PET-OMat-S+D3(BJ) (machine-learned potential) run on AgAuTe (#63) (remark: doubtful: it relaxed to a cell whose proportions differ from the given one's by over 8%) finished: average volume per atom = 23.9 Å3/atom
HSE06@PBE run on AgSrAsS3 (#9) finished: theoretical smallest valence-to-conduction band gap at the same k-point = 3.105 eV
PET-MAD-S 1.6 (machine-learned potential) run on rock salt scandium(III) nitride (#225) finished: bulk modulus K = 203 GPa [experiment: bulk modulus 221 GPa (powder, synchrotron XRD in a diamond anvil cell to 53.9 GPa)]
r2SCAN run on NaAgSe (#129), +1.5% biaxial strain in the (001) plane finished: average volume per atom = 22.0 Å3/atom